| Compound | Symmetry | System | Method | Remark | Result | measured |
|---|---|---|---|---|---|---|
| Al5P2As2Sb | R3m | - | GFN1-xTB (tight binding) | - | volume 22 Å³/atom | - |
| ordered Li0.5K0.5Br | P4/mmm | - | PBE | - | formation energy -1.5 eV/atom | - |
| orthorhombic tridymite (SiO2) | C2221 | - | r²SCAN | doubtful: it includes the strain energy of another functional's geometry | formation energy -3.0 eV/atom | SiO2 (phase not stated): formation enthalpy = -910.9 kJ/mol (298 K) |
| CoWP | Pnma | - | r²SCAN | - | volume 12 Å³/atom | - |
| ordered Sc0.8In0.2N | R-3m | (0001) plane strained biaxially by -3%, remaining dimensions unchanged | PBE | - | mean in-plane stress, positive in tension -16.87 GPa | - |
| elpasolite K2NaAlF6 | - | - | PBE | without LO-TO splitting | highest zone-center phonon frequency 550 cm-1 | highest zone-centre phonon = 590 cm⁻¹ (infrared band) |
| 4H-SiC | - | ε_biax = +1.5% in the (0001) plane | non-SCC DFTB (tight binding) | without LO-TO splitting | highest zone-center phonon frequency 776 cm-1 | unstrained SiC (3-layer polytype, F-43m): highest zone-centre phonon = 795 cm⁻¹ (Raman) |
| defect chalcopyrite HgGa2Se4 | - | ε_biax = -1% in the (001) plane | r²SCAN | - | volume 26 Å³/atom | - |
| Sc3Fe2Si3 | Cmcm | - | LDA | - | longest distance from Si to its first shell of neighbours 3.019 Å | - |
| MoSeTe | P-6m2 | - | LDA | - | lowest optical phonon at the zone centre (negative if imaginary) 29.70 cm⁻¹ | - |
| BaCa2PAs | P4mm | - | PET-OMat-S+D3(BJ) (machine-learned potential) | - | formation energy -1.0 eV/atom | - |
| AlCl3 | C2/m | ε_biax = +2.4% in the (001) plane | PBE+D3 | - | hole mass (harmonic mean over directions) 1.693 m_e; energy relative to the unstrained cell 7.619 meV/atom; mean in-plane stress, positive in tension 2.151 GPa | - |
| Y2PdInSn4 | P4/mmm | +3% uniaxial strain along [110] | PBEsol | - | volume 23 Å³/atom | - |
| ordered Ge0.25Si0.75 | P3m1 | - | PBEsol0 | - | calculated smallest direct gap 1.963 eV | - |
| ZnHgBr4 | - | sheet, +3.6% biaxial strain in its plane | PBE+D4 | - | electron affinity 5.0 eV | - |
| La2ScTl9 | P-3m1 | lattice fixed to that of La2ScIn9 | PBEsol | - | density of states within about 0.4 eV of the Fermi level 0.475 states/eV per atom | - |
| InGa2AlO6 | R3 | -1.5% uniaxial strain along [1-100] | PBE | - | volume 10 Å³/atom | - |
| Cd4SSeTe2 | P3m1 | - | GW (G0W0 from PBE) | - | calculated band gap 0.7 eV | - |
| NiPd2In | F-43m | under 2 GPa | LDA | - | density of states within about 0.2 eV of the Fermi level 0.517 states/eV per atom; mean Fermi velocity 5.171 10⁵ m/s | - |
| ScTaO4 | Pnc2 | uniaxially strained by +1.6% along [001] | HSE06+D3(BJ) | - | calculated smallest direct gap 5.201 eV | - |
| VAsCl | P3m1 | - | LDA | - | density of states within about 0.2 eV of the Fermi level 0.714 states/eV per atom; largest spin moment on one atom 0.001 μB | - |
| PdNi3Ge4 | Pm | - | LAK | doubtful: it includes the strain energy of another functional's geometry | formation energy -0.1 eV/atom | - |
| InGaAl2S6 | R3 | - | HSE06@PBE | - | calculated band gap 2.2 eV | - |
| La2AlAs3 | P-6m2 | at 0.5 GPa | PBE | - | calculated band gap 0.0 eV | - |
| ordered Sc0.5Al0.5N | R-3m | - | PBEsol | - | shear modulus (Hill average) 160.2 GPa; Young's modulus (Hill average) 390.9 GPa; elastic constant C11 474.7 GPa; elastic constant C12 127.6 GPa; elastic constant C13 95.15 GPa | - |
| SnO | Pmn2_1 | - | LDA | doubtful: it relaxed to a cell whose proportions differ from the given one's by over 8% | formation energy -1.4 eV/atom | SnO (P4/nmm): formation enthalpy = -285.8 kJ/mol, or -1.481 eV/atom (298 K, Barin thermochemical tables) |
| Hf2TiCN2 | I4mm | ε_biax = +1% in the (001) plane | LAK | - | calculated band gap 0.0 eV | - |
| Li8SnO6 | P6_3cm | - | PET-MAD-S 1.6 (machine-learned potential) | - | bulk modulus 76 GPa | - |
| ordered Ge0.25Si0.75O2 | Immm | uniaxially strained by -3% along [010] | HSE06 | - | calculated band gap 6.1 eV | - |
| Ba2TiRuO6 | C2/m | - | MACE-MPA-0 (machine-learned potential) | without LO-TO splitting | highest zone-center phonon frequency 612 cm-1 | - |
| ScAlIn2N4 | P2/m | (001) plane strained biaxially by +2%, remaining dimensions unchanged | PBEsol | - | energy relative to the unstrained cell 12.84 meV/atom; mean in-plane stress, positive in tension 9.014 GPa | - |
| Ge2SnC3 | P3m1 | - | r²SCAN | - | formation energy 0.6 eV/atom | - |